RbScSeS (space group Pc), 2 + 2 superlattice
functional: PET-OMAD-S (machine-learned potential)
atomic volume: 25.1 Å³ per atom

cubic Co<sub>4</sub>NbTi (space group F-43m), 1 + 1 superlattice
functional: SevenNet-0 (machine-learned potential)
atomic volume: 12.5 Å³ per atom

AmOCl (space group P4/nmm)
functional: DFT-PBEsol
atomic volume: 17.2 Å³ per atom
observed: volume = 18.08 Å³/atom (diffraction)

Ba2Sr2AgAuO4F2 (space group C2/m), 4 + 4 superlattice
functional: DFT-PBEsol
atomic volume: 20.5 Å³ per atom

Cr2Mn3In (space group P4/mmm)
functional: SOGGA
atomic volume: 12.1 Å³ per atom

Ta5V5Ru2 (space group Pmmm), 1 + 1 superlattice
functional: HISS
atomic volume: 15.2 Å³ per atom

wurtzite CdTe
functional: DFT (LDA)
atomic volume: 32.6 Å³ per atom
observed: CdTe (F-43m): volume = 34.01 Å³/atom (diffraction)

hexagonal ScKO<sub>2</sub> (space group P6<sub>3</sub>/mmc)
functional: DFT-r2SCAN
atomic volume: 13.7 Å³ per atom

tetragonal ordered ScAgCuIn<sub>0.5</sub>Ga<sub>0.5</sub> (space group P-4m2), 1 + 1 superlattice
functional: DFT-PBEsol
atomic volume: 16.5 Å³ per atom

cubic perovskite SnPbO<sub>3</sub>
functional: SevenNet-l3i5 (machine-learned potential)
atomic volume: 14.0 Å³ per atom
observed: SnPbO3 (Fd-3m): volume = 15.39 Å³/atom (diffraction)

rock-salt MnO (space group Fm-3m)
functional: DFT-PBEsol
remark: not the ground state
atomic volume: 10.2 Å³ per atom
observed: volume = 10.96 Å³/atom (diffraction)

rhombohedral NbSeSH (space group R3m), 1 + 1 superlattice
functional: HSE06+D3(BJ)
atomic volume: 14.7 Å³ per atom

monoclinic ordered YNiCuZn<sub>0.5</sub>Cd<sub>0.5</sub> (space group Pc), 2 + 2 superlattice
functional: DFT-r2SCAN
atomic volume: 17.7 Å³ per atom

tetragonal ordered Ba<sub>0.5</sub>Sr<sub>0.5</sub>Cu<sub>3</sub>Si (space group P-4m2), 1 + 1 superlattice
functional: SevenNet-0 (machine-learned potential)
atomic volume: 18.6 Å³ per atom

alpha-Ti (space group P63/mmc)
functional: EAM (force field)
atomic volume: 17.9 Å³ per atom
observed: volume = 17.66 Å³/atom (diffraction)

TiTaRe2Mo2 (space group Imm2), 1 + 1 superlattice
functional: DFT-r2SCAN
atomic volume: 16.5 Å³ per atom